DFT results

compound  space group  case  measured  functional  remark  volume [Å3/atom]
rhombohedral CoSnCl6  R-3  -  -  r2SCAN meta-GGA  -  23
Ti2N  P-31m  -  Ti2N (I41/amd): volume = 12.58 Å³/atom (diffraction)  PET-OMat-S (machine-learned potential)  -  12
orthorhombic BaSrMg4In2Ga2  Amm2  -  -  r2SCAN+SOC  -  27
tetragonal BaCdIn3  I-4m2  under uniaxial strain of +1% in the [100] direction  -  PET-MAD-S 1.6 (machine-learned potential)  -  29
tetragonal RbLiMoO4  I-4  -  -  r2SCAN+D3(BJ)-ATM  -  18
tetragonal K2Ba2BiSb  P-4m2  -2.25% equibiaxial strain in (100)  -  CHGNet 0.3.0+D3(BJ) (machine-learned potential)  -  45
wolframite-type GaTaO4  -  +2.4% equibiaxial strain in (001)  -  MACE-MPA-0+D3(BJ) (machine-learned potential)  -  11
rhombohedral Hf2BSe  R3m  -  -  GGA-PBEsol  -  16
trigonal Sn3Pt2S8Se2  P3m1  under uniaxial strain of -1.5% in the [11-20] direction  -  PET-OMat-S+D3(BJ) (machine-learned potential)  -  21
rhombohedral Ag5In  R32  -  -  r2SCAN+D3(BJ)  -  18
orthorhombic Cs2PbClI3Br2  Fmm2  -  -  PET-OMat-S (machine-learned potential)  -  44
VAu  P4/nmm  -  -  r2SCAN meta-GGA  doubtful  16